anti-K2NiF4-type K₄OBr₂, (100) surface plane, slab thickness = 5.1 Å; r2SCAN; computed band gap: 1.61 eV
NaLiRaSnSe4 (space group I-4); DD-r2SCANH; computed band gap: 3.37 eV
KMgSbCl6 (space group P312); ωB97X; computed band gap: 8.74 eV
AuSbTe (space group C2/c), (110) surface, 12.6 Å film; r2SCAN; computed band gap: 0.44 eV
Ag₆Al (space group R3̄, rhombohedral), (0001) surface plane, slab thickness = 11.6 Å; PBEsol; computed band gap: 0.00 eV
AuGa (space group Pnma, orthorhombic), (110) surface plane, slab thickness = 4.7 Å; SG4; computed band gap: 0.00 eV; vs lab value: bulk AuGa (B31, Pnma): band gap 0 eV (a metal, no gap)
PbSnO₃ (lead metastannate) (space group R3̄c, rhombohedral), (112̄0) surface plane, slab thickness = 8.7 Å; HISS; computed band gap: 3.20 eV; vs lab value: bulk PbSnO3 (Fd-3m): band gap 2.8 eV (powder, UV-vis diffuse reflectance)
Ta₅Co (space group Cmmm, orthorhombic), (010) surface plane, slab thickness = 6.6 Å; HSE06; computed band gap: 0.00 eV
Ta4In (space group C2/m), (100) surface, 6.8 Å film; HSE06; computed band gap: 0.00 eV
CrBr₂ (chromium dibromide) (space group P4₂/mnm, tetragonal), (001) surface plane, slab thickness = 5.6 Å; vdW-DF-cx; computed band gap: 0.00 eV
ordered Ta₀.₈Nb₀.₂Mo (space group P4/mmm, tetragonal), (110) surface plane, slab thickness = 6.8 Å; HSEsol; computed band gap: 0.00 eV
W₅Mo₄ (space group I4/mmm, tetragonal); r2SCAN+SOC; computed band gap: 0.00 eV
MgLa3Y2 (space group P4/mmm), (101) surface, 10.6 Å film; BLYP; computed band gap: 0.00 eV
NiAlS₂ (space group I4̄2d, tetragonal), (110) surface plane, slab thickness = 3.7 Å; HSE06; computed band gap: 2.98 eV
KOsOBr₄ (space group C2/m, monoclinic), 2D form, 1 monolayer; LDA; computed band gap: 0.00 eV
Sc₄HfCu₅ (space group P4/mmm, tetragonal); HSE06; computed band gap: 0.00 eV
SrRhPdP₂ (space group I4̄m2, tetragonal); OFR2; computed band gap: 0.00 eV
LaPdIn₄ (space group Cmcm, orthorhombic); HSE06; computed band gap: 0.00 eV
Sr₂CuGe₂ (space group C2/m, monoclinic), (010) surface plane, slab thickness = 8.7 Å; HSE06; computed band gap: 0.00 eV
NbPtGe (space group P2₁/m, monoclinic); r2SCAN; computed band gap: 0.00 eV; vs lab value: NbPtGe (Pnma): band gap 0 eV (metallic, no gap)
Y5CuGa4 (space group P4/mmm), (101) surface, 3.4 Å film; r2SCAN+SOC; computed band gap: 0.00 eV
NbCoSi (space group R3̄m, rhombohedral); r2SCAN; computed band gap: 0.18 eV
Sc₃Ru₂PdIn₃ (space group P6̄2m, hexagonal), (101̄0) surface plane, slab thickness = 19.8 Å; HSE06; computed band gap: 0.00 eV
La2PtAl6Si4 (space group R-3m), (10-11) surface, 10.8 Å film; r2SCAN+SOC; computed band gap: 0.00 eV
RbLiTeCl₆ (space group P312, trigonal), (112̄0) surface plane, slab thickness = 9.9 Å; HSE12s; computed band gap: 3.15 eV
Au₅Ag₂Cu (space group I4/mmm, tetragonal), (100) surface plane, slab thickness = 10.0 Å; HISS; computed band gap: 0.00 eV
Ra2CaSeO6 (space group Fm-3m), (110) surface, 11.7 Å film; HSE06; computed band gap: 3.09 eV
K2NiF4-type dibarium stannate; PBEsol; computed band gap: 2.76 eV
TiPdNiSn (space group F4̄3m, cubic), (110) surface plane, slab thickness = 11.0 Å; HSE06; computed band gap: 0.00 eV
CdCo₂F₆ (space group P3̄1m, trigonal), (101̄0) surface plane, slab thickness = 13.4 Å; PBEsol+DMFT; computed band gap: 5.00 eV
TiSn₄S₅Se₅ (space group Cm, monoclinic), 2D form, 1 monolayer; HSE06+D3(BJ); computed band gap: 0.99 eV
Zr₄InGeN₂ (space group P6̄m2, hexagonal); HSE06; computed band gap: 0.00 eV